Calculated properties

- orthorhombic ordered Si₀.₅Sn₀.₅ (No. 51): DFT-PBE volume 28 Å³ per atom
- 2H-molybdenum(IV) telluride (No. 194): rev-vdW-DF2 volume 26 Å³ per atom [measured: volume = 24.96 Å³/atom (diffraction)]
- CsCl-type SrCd: PBE+D3 volume 33 Å³ per atom [measured: volume = 32.07 Å³/atom (diffraction)]
- tetragonal ordered HgTe₀.₅Se₀.₅ (No. 115): PET-MAD-S 1.6+D3(BJ) (machine-learned potential) volume 32 Å³ per atom
- orthorhombic Nb₈CN₅ (No. 21): DFT (LDA) volume 12 Å³ per atom
- trigonal Ti₃GeO₈ (No. 156): MACE-MPA-0 (machine-learned potential) volume 24 Å³ per atom
- monoclinic YInF₆ (No. 5): DFT-r2SCAN volume 19 Å³ per atom
- tetragonal TiNbO₄ (No. 119): CHGNet 0.3.0 (machine-learned potential) volume 13 Å³ per atom
- tetragonal ordered Ba₀.₅Sr₀.₅O (No. 123): rigid-ion Morse (force field) volume 19 Å³ per atom
- rhombohedral ordered In₀.₅Al₀.₅P₀.₅As₀.₅ (No. 160): PET-MAD-S 1.6 (machine-learned potential) volume 24 Å³ per atom
- orthorhombic ZrTa₂C₃ (No. 59): MACE-MPA-0 (machine-learned potential) volume 12 Å³ per atom
- rhombohedral lithium bismuthate (LiBiO₃) (No. 167): DFT-PBE volume 12 Å³ per atom
- MgTa2O6 (P42/mnm): MACE-MPA-0 (machine-learned potential) volume 12 Å³ per atom [measured: volume = 11.38 Å³/atom (diffraction)]
- monoclinic NbW₂Si₆ (No. 12): DFT-PBE volume 14 Å³ per atom
- orthorhombic Sc₂AlN₃ (No. 71): DFT-PBE volume 11 Å³ per atom
- rhombohedral AsP₃ (No. 166): PBE+D3(BJ) volume 17 Å³ per atom
- rhombohedral In₂ScAlO₆ (No. 146): DFT-r2SCAN volume 11 Å³ per atom
- trigonal Ga₃SbAs₂ (No. 156): DFT-PBEsol volume 25 Å³ per atom
- monoclinic ordered Ge₀.₅Si₀.₅O₂ (No. 14): MACE-MPA-0 (machine-learned potential) volume 9 Å³ per atom
- monoclinic ordered ZnSe₀.₂₅S₀.₇₅ (No. 8): DFT-PBEsol volume 20 Å³ per atom
- Ir3Pt (Pmmn): DFT-PBEsol volume 14 Å³ per atom
- monoclinic ordered Sn₀.₅Ge₀.₂₅Si₀.₂₅O₂ (No. 12): DFT (LDA) volume 10 Å³ per atom
- CsCl-type MgRh (Pm-3m): MACE-MPA-0 (machine-learned potential) volume 15 Å³ per atom [measured: volume = 14.88 Å³/atom (diffraction)]
- hexagonal tin monocarbide (SnC) (No. 186): SevenNet-0 (machine-learned potential) volume 16 Å³ per atom